Simulation summary

TiTaNbCo9 intermetallic [P4mm, tetragonal] by SCAN → average DOS within approximately ±0.4 eV of the Fermi level 0.806 states/eV per atom
Br1 K1 O3 [R3m, rhombohedral], +2.4% uniaxial strain along [1-100] by DFT (PBE) → minimum optical phonon frequency ω_min at the Γ point (imaginary modes negative) 65.44 1/cm, one-third of the trace of the high-frequency dielectric tensor 2.703, orientationally averaged refractive index in the long-wavelength limit 1.644; vs measured: unstrained Br1 K1 O3 (trigonal, R3m): refractive index 1.678 (at 589 nm, in the basal plane)
BaMn2O4 [Cmcm] by PBE+U → net magnetization 1.14 μB per atom
cubic SrF2 by PBE+D3 → computed E_g 6.82 eV
Sc3BSn [Pm-3m], +2% uniaxial strain along [111] by r2SCAN meta-GGA → strain energy 3.787 meV/atom, uniaxial normal stress (compression negative) 3.083 GPa
Sr3HfTiO7 (strontium hafnium titanium oxide) [I4mm, tetragonal], +2.4% biaxial strain in the (001) plane by r2SCAN meta-GGA → strain energy 14.40 meV/atom, average in-plane normal stress (+ tensile, − compressive) 6.801 GPa
RhNiAl2 [P4/mmm] by SevenNet-0 (machine-learned potential) → cell volume per atom 13.0 Å³/atom
C1 Ge3 Pb2 Si2 [Cmm2, orthorhombic] by PET-MAD-S 1.6 (machine-learned potential) → formation energy per atom 0.41 eV per atom
KF (potassium fluoride) [Fm-3m, cubic], at 2.5 GPa by r2SCAN meta-GGA → a 5.212 Å, density ρ 2.726 g/cc, avg. NN distance r_NN 2.606 Å, shortest F nearest-neighbour distance 2.606 Å, maximum first-shell F–neighbour separation r_max 2.606 Å, relative volume variation -5.819 %; vs measured: KF (NaCl type, Fm-3m) at ambient pressure: density 2.48 g/cm³ (293 K); KF (rock-salt, Fm-3m) at ambient pressure: a = 5.35 Å (298 K)
C1 Ge2 Si2 Ta1 [P3m1, trigonal], -3% biaxial strain in the (0001) plane by DFT (PBE) → average DOS within approximately ±0.4 eV of the Fermi level 0.378 states/eV per atom, strain energy 18.07 meV/atom, average in-plane normal stress (+ tensile, − compressive) -5.268 GPa
Sr2Cu3O4I2 [I4/mmm] by DFT (PBEsol) (remark: doubtful) → average DOS within approximately ±0.4 eV of the Fermi level 0.315 states/eV per atom, maximum site-projected spin moment 0.000 μB, spin polarisation near the Fermi level 11.56 %
Hf2Ti3Mo3N8 (hafnium titanium molybdenum nitride) [Pm, monoclinic], at 15 GPa by DFT (PBEsol) → average DOS within approximately ±0.4 eV of the Fermi level 0.368 states/eV per atom
NaLiLu2O4 (sodium lithium lutetium oxide) [I-4m2, tetragonal] by MACE-MPA-0 (machine-learned potential) → cell volume per atom 12.5 Å³/atom
hcp Cd [P63/mmc], +1.5% uniaxial strain along [11-20] by DFT (PBE) → cell volume per atom 22.0 Å³/atom; vs measured: unstrained Cd (P63/mmc): volume 21.59 Å³/atom (diffraction)
AgCuCr2O4 (silver copper chromium oxide) [C2/m, monoclinic] by r2SCAN0 → maximum site-projected spin moment 2.914 μB
cubic Laves phase Au2Pb by EAM (force field) (remark: without LO-TO splitting) → ω_max(Γ) 128 1/cm
ZnIn2S4 (zinc indium sulfide) [I-4, tetragonal] by r2SCAN meta-GGA → electron band mass 0.22 m0
K2NiF4-type K2MnF4, +1.5% uniaxial strain along [110] by DFT (PBEsol) → maximum site-projected spin moment 4.378 μB, strain energy 0.393 meV/atom, uniaxial normal stress (compression negative) 0.627 GPa; vs measured: unstrained K2MnF4 (K2NiF4 type, I4/mmm): ordered moment 4.54 μB (single crystal, for Mn, 4.2 K, neutron scattering)
K5AuAs2 (potassium gold arsenide) [P63/mmc, hexagonal], -0.8% biaxial strain in the (10-10) plane by CHGNet 0.3.0 (machine-learned potential) → strain energy 0.304 meV/atom, average in-plane normal stress (+ tensile, − compressive) -0.183 GPa
cubic perovskite SrCoO3 [Pm-3m] by PBEsol+U → average DOS within approximately ±0.2 eV of the Fermi level 0.550 states/eV per atom, spin polarisation near the Fermi level -60.56 %, maximum site-projected spin moment 2.497 μB; vs measured: ordered moment 2.5 μB (cubic perovskite, single crystal, for Co, high-pressure synthesis)
CdCo2GeO5 [P4/nmm] by PBE+U → formation energy per atom -1.50 eV per atom
defect chalcopyrite ZnIn2Te4, -0.8% biaxial strain in the (001) plane by DFT (PBE) → computed E_g^dir 0.821 eV; vs measured: unstrained ZnIn2Te4 (I-4): smallest direct gap 1.87 eV (reflectivity)
zinc-blende FeN [F-43m] by DFT (PBEsol) → cell volume per atom 9.1 Å³/atom; vs measured: volume 9.99 Å³/atom (diffraction)
As2 In3 Sb1 [Imm2, orthorhombic] by PET-OMat-S (machine-learned potential) → VRH shear modulus G 22.11 GPa, E_VRH 56.59 GPa, polycrystalline Poisson's ratio ν (Hill average) 0.280, H_V (empirical estimate) 3.339 GPa, longitudinal wave velocity of the polycrystalline aggregate 3.675 km/s, v_t (polycrystal) 2.032 km/s